DFT results

TiMo (I4/mmm) by DFT-HSE06 → mean atomic volume 15.8 Å^3/atom
GeSi₅ (Imm2, orthorhombic), -2.25% uniaxial strain along [010] by DFT-r2SCAN (remark: without LO-TO splitting) → top zone-centre optical mode 520 cm-1
1T-vanadium(IV) sulfide, +1.12% shear strain between [11-20] and [0001] by optB86b-vdW → density of electronic states g(E) within roughly 0.2 eV on either side of the Fermi level 0.621 states/eV per atom, average Fermi velocity 2.902 10⁵ m/s, degree of spin polarisation around E_F 6.30 %, largest atomic spin magnetic moment 0.556 μB
InGa4P3Sb2 (R3m), -1.5% biaxial strain in the (0001) plane by DFT-PBEsol (remark: without LO-TO splitting) → top zone-centre optical mode 358 cm-1
Ta₃Ir₅ (Amm2, orthorhombic) by DFT-HSE06 → mean atomic volume 15.3 Å^3/atom
WZrSi2 (P21/m) by r2SCAN+SOC → density of electronic states g(E) within roughly 0.2 eV on either side of the Fermi level 0.352 states/eV per atom
Mg₂Rh₃In (Cmmm, orthorhombic) by PET-OMat-S (machine-learned potential) → mean atomic volume 15.8 Å^3/atom
bcc vanadium metal, -0.75% uniaxial strain along [111] by AM05 → out-of-plane (c-axis) ρλ product 3.400 10⁻¹⁶ Ω m², energy relative to the unstrained structure 0.204 meV/atom, uniaxial tensile stress (negative in compression) -0.630 GPa
tetragonal potassium azide by DFT-r2SCAN (remark: without LO-TO splitting) → top zone-centre optical mode 2108 cm-1; vs experiment: highest zone-centre phonon = 2002 cm⁻¹ (infrared)
B2 MoAl by PET-OMat-S (machine-learned potential) → enthalpy of formation 0.09 eV atom⁻¹
HfZrC₂ (Pmmn, orthorhombic) by DFT-HSE06 (remark: doubtful: it includes the strain energy of another functional's geometry) → enthalpy of formation -1.03 eV atom⁻¹
K₂NaBi (F4̄3m, cubic), on the lattice of K2NaSb by HSEsol → theoretical energy band gap 0.66 eV
In₂AlAs₂Sb (I4̄m2, tetragonal), at 3 GPa by r2SCAN+D3(BJ) → mean atomic volume 26.8 Å^3/atom
Sr₃Ca₃GeO₈ (C2/m, monoclinic), -3% biaxial strain in the (001) plane by DFT-PBEsol → mean atomic volume 14.5 Å^3/atom
SnPb₃STe₃ (Pmm2, orthorhombic) by N12 → theoretical minimum direct energy gap 0.308 eV
RhPdO2 (R-3m) by DFT-r2SCAN → softest optical mode frequency at q = 0 (negative if unstable) 143.3 cm-1